[HSE06 hybrid DFT] Pt3SnO8 in R-3m: computed band gap Eg = 3.69 eV
[HSE06 hybrid DFT] Ag₃I₅TeZr in Cm, #8: computed band gap Eg = 1.99 eV
[PBE0] Ba7Sr2Si12O15(CN2)6N8 in P1: computed band gap Eg = 5.68 eV
[r2SCAN+U] MnF2 in C2/m: computed band gap Eg = 3.45 eV; vs lab value: MnF2 (rutile, P42/mnm): band gap 9.0 eV
[HSE06 hybrid DFT] TiSi39C40 in Pmm2: computed band gap Eg = 2.20 eV
[r2SCAN+rVV10] cubic S₂Ti in Fd-3m, #227, spin-paired calculation: computed band gap Eg = 0.00 eV; vs lab value: S2Ti (P-3m1): band gap 0.3 eV (give or take 0.1, an indirect gap, at an unstated temperature, by angle-resolved photoemission, on a nearly stoichiometric sample)
[r2SCAN meta-GGA] N₁₂W₄Zr₃ in P4/nbm, #125: computed band gap Eg = 1.13 eV
[r2SCAN meta-GGA] PaCoGe in Pnma: computed band gap Eg = 0.12 eV
[r2SCAN+rVV10] CdCl₃K in R-3, #148: computed band gap Eg = 4.51 eV
[HSE06 hybrid DFT] B₂GeO₅ in P2₁/c, #14: computed band gap Eg = 5.71 eV
[HSE06 hybrid DFT] Cu2InGaO4 in P-3m1: computed band gap Eg = 1.88 eV
[r2SCAN+rVV10] AgPt₂Sn₃TmZr₂ in P3m1, #156 (remark: 4f levels left out): computed band gap Eg = 0.54 eV
[HSE06 hybrid DFT] CdHg₂Te₄Zn in I-42m, #121: computed band gap Eg = 0.84 eV
[r2SCAN+rVV10] SSb₂SeTe in R3m, #160: computed band gap Eg = 0.56 eV
[DD-RSH-CAM with spin-orbit coupling] BeLu₂O₄ in Pnma, #62: computed band gap Eg = 7.28 eV
[HSE06 hybrid DFT] PdRb₂Te in Cmcm, #63: computed band gap Eg = 1.67 eV
[r2SCAN meta-GGA] Al₂MgSc in P4/mmm, #123: computed band gap Eg = 0.00 eV
[r2SCAN meta-GGA] AsCuGeTe in P2₁/c, #14: computed band gap Eg = 0.00 eV
[HSE06 hybrid DFT] N₄Nb₂Sr in Pnma, #62: computed band gap Eg = 2.30 eV
[r2SCAN+rVV10] F₈H₁₄Mg₁₁N₂O₂₀Zn in P1, #1: computed band gap Eg = 2.83 eV
[r2SCAN meta-GGA] InS₄Sc₂ in Fd-3m, #227: computed band gap Eg = 0.00 eV
[DFT (PBEsol)] Ba₆In₂Ni in P-62m, #189: computed band gap Eg = 0.00 eV
[HSE06 hybrid DFT] Cd2AuInTe4 in I-42m: computed band gap Eg = 0.76 eV
[HSE06 with spin-orbit coupling] O₂Zr in Pbcn, #60: computed band gap Eg = 5.96 eV; vs lab value: O2Zr (P21/c): band gap 5.5 eV